Simulation summary

With CHGNet 0.3.0 (machine-learned potential), we obtain for orthorhombic Rh₄SmLaSi₄ (Cmmm) (-0.5% biaxial strain in the (010) plane) a mean in-plane stress, positive in tension of -0.478 GPa.
With MACE-MPA-0 (machine-learned potential), we obtain for VPt2Al4 (R-3m) (remark: not the ground state) a shear modulus (Hill average) of 80.84 GPa, a Young's modulus (Hill average) of 206.8 GPa, an elastic constant C11 of 272.4 GPa, an elastic constant C12 of 111.9 GPa, an elastic constant C13 of 89.14 GPa and an elastic constant C33 of 277.9 GPa.
With MACE-MPA-0 (machine-learned potential), we obtain for orthorhombic Al₆Pt₅ (Immm) a bulk modulus of 166 GPa.
Calculations on tetragonal AgMn₂ (I4/mmm) with MACE-MPA-0 (machine-learned potential) (remark: not the ground state; without LO-TO splitting) yield a highest zone-center phonon of 150 cm-1.
Calculations on TiCoSi (P-62m) (+1.5% shear strain between [11-20] and [0001]) with PET-OMat-S (machine-learned potential) yield an energy relative to the unstrained cell of 1.092 meV/atom and a shear stress of 1.802 GPa.
With r²SCAN, we obtain for orthorhombic AlPt₂ (Pnma) (+1.5% biaxial strain in the (100) plane) a longest distance from Al to its first shell of neighbours of 2.946 Å and a strain normal to the (100) plane of -1.423 %.
Calculations on orthorhombic lead(II) zirconate (PbZrO₃) (Amm2) with mBJ yield an electron effective mass of 0.41 m_e.
With PBEsol, we obtain for hexagonal Al₂PtIrMg₄ (P6̄m2) (at 4 GPa) a density of states within about 0.2 eV of the Fermi level of 0.441 states/eV per atom.
With r²SCAN, we obtain for tetragonal Ru₅NbC₄ (P4/mmm) a theoretical band gap of 0.0 eV.
Calculations on Mn2CuAl2Ga (I4/mmm) with PET-OMat-S (machine-learned potential) yield an elastic constant C44 of 84.84 GPa, a Poisson's ratio (Hill average) of 0.288, a longitudinal speed of sound in a polycrystal of 5.936 km/s, a transverse speed of sound in a polycrystal of 3.239 km/s and an elastic Debye temperature of 453.7 K.
With r2SCAN+rVV10, we obtain for monoclinic ordered MoTe₁.₇₅Se₀.₂₅ (Cm) (-3.6% biaxial strain in the (100) plane) (remark: doubtful: two programs disagree under rev-vdW-DF2) a hole mass (harmonic mean over directions) of 0.896 m_e and an energy relative to the unstrained cell of 35.78 meV/atom.
With PET-OMAD-S (machine-learned potential), we obtain for hexagonal elemental manganese (Mn) (P6₃/mmc) a volume of 10 Å³/atom. In the lab, Mn (I-43m) shows a volume of 12.21 Å³/atom (298 K, diffraction).